Computed values

Q: What does r²SCAN+D3(BJ) give for InGa2PBi2 (space group I-4m2)?
A: The density of states within about 0.2 eV of the Fermi level is 0.074 states/eV per atom.

Task: estimate the r²SCAN+SOC result for In$_{2}$Na$_{4}$PSb (space group Amm2) (in the Na$_{4}$Ag$_{2}$PSb lattice).
Answer: density of states within about 0.2 eV of the Fermi level 0.480 states/eV per atom

Task: estimate the LDA result for AlB$_{2}$P$_{4}$Sb (space group Pm).
Answer: density of states within about 0.2 eV of the Fermi level 0.166 states/eV per atom

Q: What does r2SCAN give for TiSe2 (space group P63mc) (-0.8% biaxial strain in the (0001) plane)?
A: The density of states within about 0.2 eV of the Fermi level is 0.274 states/eV per atom.

Q: What does r²SCAN+D3(BJ) give for AgLaO$_{3}$ (space group R$\bar{3}$c)?
A: The density of states within about 0.2 eV of the Fermi level is 0.173 states/eV per atom.

Task: estimate the HSE06 result for PtTiY (space group P4/nmm) (in the YScPt lattice).
Answer: density of states within about 0.2 eV of the Fermi level 0.866 states/eV per atom

Q: What does r2SCAN give for Cr$_{3}$Hf$_{2}$Mn (space group R$\bar{3}$m)?
A: The density of states within about 0.2 eV of the Fermi level is 0.580 states/eV per atom.

Q: What does r2SCAN give for CeCuGe (space group P6$_{3}$/mmc) (-0.8% (0001) biaxial strain)?
A: The density of states within about 0.2 eV of the Fermi level is 0.668 states/eV per atom, the spin polarisation near the Fermi level is 80.44 %, the largest spin moment on one atom is 0.963 μB, the energy relative to the unstrained cell is 1.435 meV/atom and the mean in-plane stress, positive in tension is -1.243 GPa.
Experiment gives unstrained CeCuGe (P63/mmc) an ordered moment of 1.11 μB (for Ce, 1.5 K, neutron powder diffraction).

Q: What does PBEsol give for Cd$_{2}$Cu$_{2}$MgSr (space group P$\bar{3}$m1)?
A: The density of states within about 0.2 eV of the Fermi level is 0.436 states/eV per atom, the shear modulus (Hill average) is 21.79 GPa, the Young's modulus (Hill average) is 57.31 GPa, the elastic constant C11 is 102.2 GPa, the elastic constant C12 is 53.66 GPa and the elastic constant C13 is 30.38 GPa.

Task: estimate the r²SCAN+SOC result for CuTa$_{2}$W$_{2}$ (space group C2/m) (in the Ta$_{2}$W$_{2}$Mo lattice).
Answer: density of states within about 0.2 eV of the Fermi level 0.891 states/eV per atom

Task: estimate the HSE06 result for YCuSi (space group P-6m2).
Answer: density of states within about 0.2 eV of the Fermi level 0.457 states/eV per atom and mean Fermi velocity 5.923 10⁵ m/s

Task: estimate the PBEsol result for Sc4SbTe4 (space group C2/m).
Answer: density of states within about 0.2 eV of the Fermi level 0.325 states/eV per atom

Task: estimate the LDA result for Ta$_{2}$V$_{3}$W (space group R$\bar{3}$m).
Answer: density of states within about 0.2 eV of the Fermi level 0.557 states/eV per atom

Task: estimate the PBEsol+SOC result for TaAu (space group P4/mmm) (on the lattice of TaPt).
Answer: density of states within about 0.2 eV of the Fermi level 0.711 states/eV per atom and mean Fermi velocity 6.070 10⁵ m/s

Task: estimate the HSE06 result for Al$_{7}$Ba$_{2}$Mg (space group P$\bar{4}$m2) (remark: doubtful).
Answer: density of states within about 0.2 eV of the Fermi level 0.232 states/eV per atom

Q: What does PBEsol give for AgCuZr$_{6}$ (space group Pm$\bar{3}$)?
A: The density of states within about 0.2 eV of the Fermi level is 1.302 states/eV per atom, the shear modulus (Hill average) is 39.63 GPa, the Young's modulus (Hill average) is 106.2 GPa, the elastic constant C11 is 199.0 GPa, the elastic constant C12 is 66.13 GPa and the elastic constant C44 is 27.65 GPa.